Simulation summary

[LDA] BN [Fmm2]: volume = 8.6 Å³/atom [observed: BN (F-43m): volume = 5.91 Å³/atom (diffraction)]
[r²SCAN] FeCo3Ni4 [Immm], +0.8% (100) biaxial strain: theoretical band gap = 0.00 eV
[TPSS] SnSO3 [P21/m]: formation energy = -1.19 eV/atom
[LAK] MoRh [P4/mmm], -2.4% (001) biaxial strain: density of states within about 0.2 eV of the Fermi level = 0.506 states/eV per atom, mean Fermi velocity = 7.727 10⁵ m/s
[LDA] C10H10Br6IN2P [C2/m]: electron effective mass = 0.69 m_e
[rMGGAC] YHCl2 [P63/mmc]: theoretical smallest direct gap = 4.708 eV
[TPSS] CsCl-type MgO, at p = 8 GPa: hole mass (harmonic mean over directions) = 1.111 m_e
[r2SCANh] ordered PbS0.5Se0.5 [P3m1], keeping the Hg2SSe lattice: theoretical band gap = 0.51 eV [observed: unstrained PbS0.5Se0.5 (alloy, Fm-3m): band gap = 0.33 eV (300 K)]
[HSE06@PBE] RbAuCl4 [P21/c]: theoretical band gap = 2.81 eV [observed: RbAuCl4 (layered ABX4 type, monoclinic, C2/c): optical gap = 2.37 eV (powder absorption spectroscopy)]
[r²SCAN] CeNi2P2 [I4/mmm], under biaxial strain of +1.6% in the (100) plane, other dimensions fixed: mean distance to the nearest neighbour = 2.437 Å, shortest distance from P to its first shell of neighbours = 2.282 Å, longest distance from P to its first shell of neighbours = 2.427 Å
[GGA-PBEsol] Hf2TaSi2Ge [Cmmm]: formation energy = -0.44 eV/atom
[HSE] LiCuAg2Cl4 [Amm2]: theoretical band gap = 2.46 eV